ordered Mg₀.₂₅Zn₀.₇₅Se₀.₂₅Te₀.₇₅ in P3m1, at 3 GPa / r²SCAN / electron effective mass: 0.15 electron masses
C14 Laves phase TiFe₂ in P6₃/mmc, -1.5% biaxial strain in the (0001) plane / LAK (remark: doubtful) / density of states within about 0.4 eV of the Fermi level: 0.560 states/eV per atom / spin polarisation near the Fermi level: -2.17 % / largest spin moment on one atom: 2.412 μB; vs expt.: TiFe2 (P63/mmc): ordered moment = 1.4 μB (for Fe, the largest, on the 6h site, at 4 K)
BiSbSe₂Te, freestanding sheet / DFT-LDA / lattice constant a: 4.107 Å / lattice constant b: 7.129 Å / mean distance to the nearest neighbour: 2.851 Å / height between the outermost atoms: 7.190 Å
L12 YTl₃ / GGA-PBEsol (remark: doubtful) / mean Fermi velocity: 7.340 10⁵ m/s